First-principles data

AgRu5Mo4 (C2/m) / r2SCAN meta-GGA / volume per atom: 14.7 Å3/atom
AlPd3 (Fm-3m) / MS2 / volume per atom: 14.4 Å3/atom
MgTaCu4 (F-43m), +1.5% biaxial strain in the (001) plane / r2SCAN meta-GGA / volume per atom: 13.8 Å3/atom
Rh2Pd3 (R-3m), at 6 GPa / PET-MAD-S 1.6 (machine-learned potential) / volume per atom: 14.0 Å3/atom
TiNbRu2Co2 (Imm2) / DFT (PBEsol) / volume per atom: 13.5 Å3/atom
Sn4Ni3Pt2 (P3m1) / r²SCAN-L / volume per atom: 17.8 Å3/atom
Sc2AsSe (Pmmn) / DFT (PBEsol) / volume per atom: 19.8 Å3/atom
ZnSb2Te (R3m) / PET-OMAD-S+D3(BJ) (machine-learned potential) / volume per atom: 28.8 Å3/atom
C26H10F4S4 (P2_1/c), at 2 gigapascals / rev-vdW-DF2 (remark: doubtful: the cell isn't fully relaxed) / volume per atom: 10.2 Å3/atom [lab value: C26H10F4S4 (P21/c) at ambient pressure: volume = 11.46 Å³/atom (113 K, diffraction)]
TlY3 (Pm-3m) / r2SCAN meta-GGA / volume per atom: 28.7 Å3/atom
ordered GaSb0.25As0.75 (P6_3mc) / DFT-LDA / volume per atom: 23.6 Å3/atom
Cr6Ti2C4AsP3 (Cm) / SevenNet-0 (machine-learned potential) / volume per atom: 11.3 Å3/atom
AlPt2Sc2 (Immm) / DFT-LDA / volume per atom: 17.4 Å3/atom
Sn2TiS3Se3 (R3), ε_[11-20] = -1%, uniaxial / PET-OMat-S+D3(BJ) (machine-learned potential) / volume per atom: 22.8 Å3/atom
PtCr2WC (P4/mmm), +0.5% (001) biaxial strain / SevenNet-l3i5 (machine-learned potential) / volume per atom: 12.7 Å3/atom
VNO2Cl6 (Cmmm) / r²SCAN+D3(BJ) / volume per atom: 21.2 Å3/atom